DFT results

TPSSh predicts that Al_Mo in 2H-MoTe2 (1-in-8 replacement) (remark: doubtful) has a calculated largest eigenvalue gap in the neighborhood of the Fermi level of 0.346 eV, a calculated E_LUMO − E_HOMO of 0.000 eV, a total spin magnetic moment of the cell of 0.500 Bohr magnetons and a maximum spin magnetic moment on a single atom of 0.119 Bohr magnetons. In the lab, undoped MoTe2 (2H, P63/mmc) shows a band gap of 1.0 eV. DD-RSH-CAM gives Al2B3P4As [R3m] a calculated largest eigenvalue gap in the neighborhood of the Fermi level of 1.171 eV and a calculated E_LUMO − E_HOMO of 1.171 eV. DFT-HSE06 gives Zn substituting for Si in SiN2 [Pa-3] (1 in 16) a calculated largest eigenvalue gap in the neighborhood of the Fermi level of 5.134 eV, a calculated E_LUMO − E_HOMO of 0.788 eV, a total spin magnetic moment of the cell of 2 Bohr magnetons and a maximum spin magnetic moment on a single atom of 0.192 Bohr magnetons. DFT-HSE06 gives BeCd2Zn5Te8 [R3m] a calculated largest eigenvalue gap in the neighborhood of the Fermi level of 1.873 eV and a calculated E_LUMO − E_HOMO of 1.873 eV. DFT-HSE06 gives Sb_S (site 1 of 2) in SrGa2S4 [Cccm] (1-in-32 replacement) a calculated largest eigenvalue gap in the neighborhood of the Fermi level of 1.656 eV, a calculated E_LUMO − E_HOMO of 1.340 eV, a total spin magnetic moment of the cell of 1 Bohr magnetons and a maximum spin magnetic moment on a single atom of 0.341 Bohr magnetons. When undoped SrGa2S4 (orthorhombic, Fddd) is measured, the band gap is 4.4 eV. DFT-HSE06 predicts that Pb_Li (next to 4 Li and 4 Si) in Li2ZnSi [F-43m] (1-in-16 replacement) has a calculated largest eigenvalue gap in the neighborhood of the Fermi level of 0.281 eV and a calculated E_LUMO − E_HOMO of 0.000 eV. DFT-HSE06 predicts that Al_Ge (next to 1 S and 2 Se) in Ge7S3SeTe3 [P1] (1-in-14 replacement) (remark: doubtful: it relaxed to a cell whose proportions differ from the given one's by over 8%) has a calculated largest eigenvalue gap in the neighborhood of the Fermi level of 0.417 eV and a calculated E_LUMO − E_HOMO of 0.000 eV. SCAN0 predicts that Cs4In2SeCl9 [Cm] (far pair) (remark: doubtful) has a calculated largest eigenvalue gap in the neighborhood of the Fermi level of 2.639 eV. GW (G₀W₀@r2SCAN) predicts that Pb_Bi in SrBi2O4 [R-3m] (1-in-8 replacement) has a calculated largest eigenvalue gap in the neighborhood of the Fermi level of 1.715 eV and a calculated E_LUMO − E_HOMO of 1.011 eV. DFT-HSE06 predicts that neutral V_O (next to 4 Mg and 2 Zn) in ordered Mg0.75Zn0.25O [C2/c] (cell size N_atoms = 32) has a calculated largest eigenvalue gap in the neighborhood of the Fermi level of 3.357 eV and a calculated E_LUMO − E_HOMO of 3.357 eV. DD-PBE0 gives As_Ti in baddeleyite TiO2 (doped with 12.5% arsenic) (remark: doubtful: a missing or small moment may come from starting with too little spin, or none) a calculated largest eigenvalue gap in the neighborhood of the Fermi level of 2.077 eV, a calculated E_LUMO − E_HOMO of 0.000 eV, a total spin magnetic moment of the cell of 0.000 Bohr magnetons and a maximum spin magnetic moment on a single atom of 0.000 Bohr magnetons. In the lab, undoped TiO2 (phase not stated) shows a band gap of 3.03 eV (0 K). DFT (LDA) predicts that neutral Si_Al in Al2Si2O7 [P21/c] (cell size N_atoms = 44) has a calculated largest eigenvalue gap in the neighborhood of the Fermi level of 2.829 eV and a calculated E_LUMO − E_HOMO of 0.570 eV. HSE06+D3(BJ) gives As_S (site 1 of 5) in Sn3Pt2S10 [C2/m] (1-in-30 replacement) a calculated largest eigenvalue gap in the neighborhood of the Fermi level of 1.068 eV, a calculated E_LUMO − E_HOMO of 0.453 eV, a total spin magnetic moment of the cell of 1 Bohr magnetons and a maximum spin magnetic moment on a single atom of 0.360 Bohr magnetons. DFT-r2SCAN gives Rh substituting for Ge in pyrite-type GeN2 [Pa-3] (1 in 16) (remark: doubtful: the moment doesn't fit the electron count, so bands are partly filled on this k-mesh) a calculated largest eigenvalue gap in the neighborhood of the Fermi level of 2.602 eV and a calculated E_LUMO − E_HOMO of 0.000 eV. mBEEF gives Ir_Zn (site 2 of 2) in alpha-Zn3V2O8 (1-in-6 replacement) a calculated largest eigenvalue gap in the neighborhood of the Fermi level of 1.242 eV and a calculated E_LUMO − E_HOMO of 0.000 eV. As measured, undoped Zn3V2O8 (Cmce) has a band gap of 2.96 eV (powder, UV-vis absorption edge with integrating sphere). DFT-PBEsol gives Na4MgSi2Se6 [C2] a calculated largest eigenvalue gap in the neighborhood of the Fermi level of 2.767 eV and a calculated E_LUMO − E_HOMO of 2.767 eV. Experimentally, Na4MgSi2Se6 (C2) has a band gap of 2.85 eV (monoclinic).